r2SCAN run on LaZr2N4 (Pnma) finished: net moment = 0.1 μB/atom
r2SCAN run on KNaY2ZrSb2Cl2 (P4/nmm) finished: volume = 28 Å³/atom
r2SCAN run on CaHf4Ge4 (P2_1/c) finished: energy of formation = -0.7 eV/atom
HSE06 run on AgTiNbO5 (P2_1/m) finished: calculated band gap = 3.6 eV
r2SCAN run on ZrNiSn (Pnma) finished: volume = 18 Å³/atom; vs lab value: ZrNiSn (F-43m): volume = 19.04 Å³/atom (diffraction)
r2SCAN run on Sc3GeN3 (P4/mmm) finished: net moment = 0.0 μB/atom
r²SCAN+rVV10 run on LiZr6BCl12 (R-3) finished: calculated band gap = 0.8 eV
HSE06 run on KErSi2O6 (C2/c) (remark: 4f levels left out) finished: calculated least direct gap = 6.89 eV, calculated band gap with spin-orbit coupling = 6.89 eV
r2SCAN run on SbSi2As9Te3Se3 (R3) finished: density = 4.34 g/cm³, energy above competing phases = 55 meV/atom, cohesive energy = 3.00 eV/atom
PBEsol run on Co16CP15 (Cm) finished: shear modulus = 118 GPa, Young's modulus = 300 GPa
r2SCAN run on Ga15SbAs16 (I-43m) finished: net moment = 0.0 μB/atom
r2SCAN run on 1T-tantalum diselenide finished: bulk modulus = 31 GPa; vs lab value: TaSe2 (phase not stated): bulk modulus = 44 GPa